Simulation summary

TiBiFe2O6 (R3), +2% biaxial strain in the (0001) plane, other dimensions held by PBEsol => density of states within about 0.2 eV of the Fermi level 0.788 states/eV per atom, spin polarisation near the Fermi level 23.33 %, largest spin moment on one atom 3.593 μB, mean in-plane stress, positive in tension 7.376 GPa
chalcopyrite CuGaS2 by LDA => volume 18 Å³ per atom; vs experiment: volume 18.75 Å³/atom (diffraction)
Sn4SiGe5 (Imm2), -1.5% biaxial strain in the (001) plane by GFN1-xTB (tight binding) => volume 27 Å³ per atom
Nb3ReS4Se4 (P3m1), +1% biaxial strain parallel to (0001) by PBE+D3(BJ) => volume 20 Å³ per atom
In2PAs (R3m), +1% uniaxial strain along [11-20] by GFN1-xTB (tight binding) => volume 27 Å³ per atom
ScTaO4 (P-1), +1.5% strain applied along the [100] axis by PBEsol => lowest optical phonon at the zone centre (negative if imaginary) 119.6 cm⁻¹, mean electronic relative permittivity 5.456, long-wavelength refractive index (mean over directions) 2.336
CaMgF4 (Cmmm), under uniaxial strain of +3.6% in the [100] direction, other dimensions fixed by PBEsol => energy relative to the unstrained cell 8.431 meV/atom, uniaxial stress, positive in tension 5.562 GPa
PbTiO3 (Amm2), constrained to the PbZrO3 lattice by MACE-MPA-0 (machine-learned potential) (remark: without LO-TO splitting) => highest zone-center phonon 623 cm⁻¹; vs experiment: unstrained PbTiO3 (tetragonal perovskite, P4mm): highest zone-centre phonon 626.8 cm⁻¹ (ceramic, 300 K, unpolarised Raman)
B3 AlP, under uniaxial strain of -4.5% in the [110] direction, other dimensions fixed by LDA (remark: without LO-TO splitting) => highest zone-center phonon 472 cm⁻¹; vs experiment: unstrained AlP (sphalerite, F-43m): zone-centre TO phonon 439 cm⁻¹ (298 K)
Cs2LiMoF6 (Fm-3m) by HSE06@PBE => calculated band gap 4.2 eV
TaWMoNi (F-43m) by PW91 => density of states within about 0.2 eV of the Fermi level 1.150 states/eV per atom, mean Fermi velocity 2.750 10⁵ m/s
Ba2SrSn3O9 (P4/mmm) by PBEsol => electron effective mass 0.17 electron masses
InScO3 (C2/m) by LDA => hole mass (harmonic mean over directions) 2.664 m_e
TiBiAl2O6 (R3) by PET-OMat-S (machine-learned potential) => shear modulus (Hill average) 78.47 GPa, Young's modulus (Hill average) 202.8 GPa, elastic constant C11 313.4 GPa, elastic constant C12 146.3 GPa, elastic constant C13 81.90 GPa, elastic constant C33 243.3 GPa
Mn3Co3Pt2 (P4mm), +2% biaxial strain parallel to (001) by PBE (remark: not the ground state) => magnetic moment 2.1 μB per atom
CsKH6SnO6 (R3), +1% biaxial strain in the (0001) plane by MACE-MPA-0 (machine-learned potential) => energy relative to the unstrained cell 0.090 meV/atom, mean in-plane stress, positive in tension 0.107 GPa
ordered SnPtS3.5Se0.5 (Cm), +1.5% strain applied along the [100] axis by r2SCAN+rVV10 => hole mass (harmonic mean over directions) 1.143 m_e
Mn3C (Pnma) by PBE => density of states within about 0.4 eV of the Fermi level 1.082 states/eV per atom
ordered Ge0.5Sn0.5Se2, two-dimensional structure by PBEsol => electron affinity 5.6 eV
ZrS (P4/nmm), +1% biaxial strain parallel to (100) by PBE => calculated band gap 0.0 eV; vs experiment: unstrained ZrS (NaCl type, Fm-3m): band gap 0 eV (a metal, no gap)
ordered PtNiGe0.5Si1.5 (Pm) by PET-OMat-S (machine-learned potential) => bulk modulus 157 GPa
Li2AsCl (P-6m2), at 2 gigapascals by PBEsol => lattice constant a 3.723 Å, lattice constant c 11.46 Å, density 3.001 g/cm³, mean distance to the nearest neighbour 2.482 Å, shortest distance from As to its first shell of neighbours 2.277 Å, longest distance from As to its first shell of neighbours 2.701 Å
LiCoPO4 (I-4) by MS2 (remark: doubtful: it includes the strain energy of another functional's geometry) => formation energy -2.1 eV per atom
ordered GaSb0.25As0.75 (P-43m) by PBEsol => mean distance to the nearest neighbour 2.490 Å, lattice constant a 5.779 Å, mean distance from the Ga site to its 4 nearest neighbours 2.504 Å